Calculations on MgPd$_{5}$Sn (space group #123) with HISS yield a calculated bandgap of 0.00 eV.

With DFT (LDA), we obtain for ReHfSe$_{4}$ (space group #65) a calculated bandgap of 0.00 eV.

Calculations on MgIn$_{2}$S$_{4}$ (space group #186) with r²SCAN+D3(BJ) yield a calculated bandgap of 0.97 eV.

Calculations on SrLiP (space group #194) with DFT-PBEsol yield a calculated bandgap of 1.20 eV.

Experimentally, unstrained PbS0.5Se0.5 (alloy, Fm-3m) has a band gap of 0.33 eV (300 K). Calculations on Pb$_{2}$SeS (space group #123) (shear strain of +4.5% between the [001] and [110] directions) with AM05 (remark: doubtful: the gap is so narrow that the bands may be crossed or inverted) yield a calculated bandgap of 0.04 eV.

With HSE06+D3(BJ), we obtain for Y2CI2 (space group P-3m1) a calculated bandgap of 1.01 eV.

With BEEF-vdW, we obtain for Sr$_{3}$Al$_{2}$Cd$_{4}$ (space group #12) (in the unit cell of Sr$_{3}$Al$_{2}$Sn$_{4}$) a calculated bandgap of 0.00 eV.

With DFT (LDA), we obtain for tetragonal BaWO$_{4}$ a calculated bandgap of 4.66 eV.